WTaN₂ [#156] / MACE-MPA-0 (machine-learned potential) / volume 12.2 Å³ per atom
TmNaO₂ [#141] / SevenNet-0 (machine-learned potential) / volume 13.3 Å³ per atom
GeSi₂N₄ [#6] / MACE-MPA-0 (machine-learned potential) / volume 11.2 Å³ per atom
Zr₃CP [#161] / optB88-vdW / volume 18.0 Å³ per atom
L12 Al₃Y [#221] / PET-MAD-S 1.6 (machine-learned potential) / volume 19.2 Å³ per atom
HgSrBaAs₂ [#156] / DFT (PBEsol) / volume 30.0 Å³ per atom
CoFe₄ [#12] / EAM (force field) / volume 11.6 Å³ per atom
Ga₃InSc₄N₈ [#10] / DFT (PBEsol) / volume 10.9 Å³ per atom
BiGaNi₂ [#31] / DFT (PBE) / volume 16.3 Å³ per atom
Cd4HgZnSe3Te3 [Cm] / Stillinger-Weber (force field) / volume 29.8 Å³ per atom
Pb₂SnSiCGe₃ [#38] / PET-OMat-S (machine-learned potential) / volume 25.7 Å³ per atom
ZnMg₄O₅ [#166] / SevenNet-l3i5 (machine-learned potential) / volume 9.8 Å³ per atom
SnTiBa₂O₆ [#225] / DFT (r2SCAN) / volume 13.4 Å³ per atom
Al₄Sb₃N [#215] / MACE-MPA-0 (machine-learned potential) / volume 23.4 Å³ per atom
MoTi [#65] / DFT (PBE) / volume 16.0 Å³ per atom
SnGeSi6O16 [Fmmm] / rigid-ion Morse (force field) / volume 8.9 Å³ per atom
InSn [#12] / DFT (PBEsol) / volume 26.1 Å³ per atom
SiC [#194] / DFT (PBE) / volume 8.5 Å³ per atom [experiment: SiC (R3m): volume 10.36 Å³/atom (diffraction)]
TiZrN₂ [#187] / PET-OMat-S (machine-learned potential) / volume 10.9 Å³ per atom
ZrHf₃N₄ [#221] / DFT (r2SCAN) / volume 11.7 Å³ per atom
VTiSi₄ [#22] / PET-OMAD-S (machine-learned potential) / volume 13.1 Å³ per atom
WC-type HfN / DFT (PBEsol) / volume 11.7 Å³ per atom [experiment: HfN (Fm-3m): volume 11.53 Å³/atom (diffraction)]
Sn₄Ag₃AuCuNi₃ [#10] / BLYP / volume 19.4 Å³ per atom
GaAl₂As₃ [#36] / DFT (LDA) / volume 22.4 Å³ per atom